DFT results

crystal	symmetry	method	single-crystal elastic constant C33 [GPa]	single-crystal elastic constant C44 [GPa]	single-crystal elastic constant C66 [GPa]	experimental value
rock-salt EuS	Fm-3m	optB88-vdW	150	28.4	28.4	C44 = 27.3 GPa (cubic, 77 K)
sanmartinite (zinc tungsten oxide)	-	optB88-vdW	277	65.1	24.9	-
cobalt triantimonide (CoSb3)	#204	PBEsol	205	53.6	53.6	-
spinel zinc chromite	-	BEEF-vdW	242	78.9	78.9	-
calcium subnitride (Ca2N)	#166	r2SCANh	58.5	3.3	39.5	-
potassium tantalum oxide (KTaO3)	#221	HSEsol	494	110	110	C44 = 109 GPa (at room temperature)
Eu	Im-3m	vdW-DF2	19.2	17.4	17.4	-
alpha-WB	I41/amd	PBEsol	610	240	270	-
ZnSO4·7H2O	#19	LAK	36.9	11.4	18.9	-
europous fluoride (EuF2)	#225	HSE06	119	29.4	29.4	C44 = 29.9 GPa (fluorite, single crystal, 300 K, ultrasonic)
YAlO3	Pnma	rVV10	353	129	153	-
cubic perovskite barium titanium oxide	-	r2SCAN+D4	321	134	134	C44 = 108 GPa (cubic, single crystal, paraelectric phase)
body-centered cubic elemental sodium	-	PBEsol	9.0	6.4	6.4	C44 = 4 GPa (single crystal)
CaCu5-type lanthanum pentanickel	-	r2SCAN+rVV10	292	69.1	52.9	C33 = 230 GPa (hexagonal), C44 = 59.9 GPa (hexagonal)
zircon-type lutetium(III) phosphate	#141	r²SCAN	399	85.9	22.6	C33 = 382 GPa (Brillouin scattering), C44 = 84.6 GPa (Brillouin scattering), C66 = 21.7 GPa (Brillouin scattering)
rock-salt rubidium iodide	#225	revPBE	15.3	3.1	3.1	C44 = 2.8 GPa (295 K)
zinc-blende ZnS	#216	optB86b-vdW	100	46.4	46.4	C44 = 46.1 GPa (at room temperature, on a single crystal)
sillenite bismuth silicon oxide	-	PBE+D3	126	26.1	26.1	C44 = 25 GPa (cubic, single crystal)
pyrite-type platinum diantimonide	#205	r2SCAN0	284	70.7	70.7	C44 = 59 GPa (pyrite, single crystal, 298 K, ultrasonic pulse-echo)
gupeiite (triiron silicide)	-	optB88-vdW	292	137	137	C44 = 135 GPa (single crystal, 293 K, ultrasonic)
bütschliite K2Ca(CO3)2	-	BLYP	40.3	11.5	36.2	-
wolframite indium orthotantalate	#13	LDA	308	76.8	80.0	-
NaCrSi2O6	#15	PBE+D3	272	66.7	95.7	-
β-brass (CuZn)	-	AM05	145	99.4	99.4	C44 = 82.4 GPa (single crystal)